Simulation summary

Formula, Symmetry, Case, Functional, Remark, Result, experimental value
hexagonal diamond Si, -, +1.5% biaxial strain in the (10-10) plane, PET-OMat-S (machine-learned potential), -, volume per atom 20.9 Å³ per atom, "unstrained Si (Fd-3m): volume = 20.02 Å³/atom (300 K, diffraction)"
tetragonal AlBP2, P-4m2, -, HSE06@PBE, -, calculated minimum direct band gap 1.454 eV, -
B1 SrSe, -, -, WC, -, me* 0.37 m_e, -
rhombohedral Al3Ba3SiGe2H3, R3, -, PBEsol, -, bulk elastic modulus 52 GPa, -
wurtzite BeO, P63mc, -, PBE, -, elastic tensor component C33 463.7 GPa; elastic tensor component C44 136.8 GPa; Poisson's ratio (Voigt–Reuss–Hill average) 0.207; longitudinal acoustic velocity (polycrystalline average) 11.86 km s⁻¹; vt (polycrystal) 7.208 km s⁻¹; elastic Debye temperature θD 1238 K, "C33 = 491.6 GPa (single crystal, 300 K), C44 = 152 GPa (wurtzite (bromellite), measured values adjusted to 0 K), Poisson's ratio = 0.26 (ceramic), longitudinal speed of sound = 11720 m/s (ceramic, 99.5% pure, density 2.86 g/cm3, acoustic microscopy pulse echo), transverse speed of sound = 7.3 km/s, Debye temperature = 1173 K"
AlBN2, R3m, -1.6% biaxial strain in the (0001) plane, PBEsol, -, volume per atom 8.0 Å³ per atom, -
cubic BeTe, F-43m, at 4 GPa, PBEsol, -, bulk elastic modulus 77 GPa, BeTe (F-43m) at ambient pressure: bulk modulus = 66.8 GPa
trigonal VHf2N3, P-3m1, -, WC, doubtful: it includes the strain energy of another functional's geometry, formation energy -1.58 eV/atom, -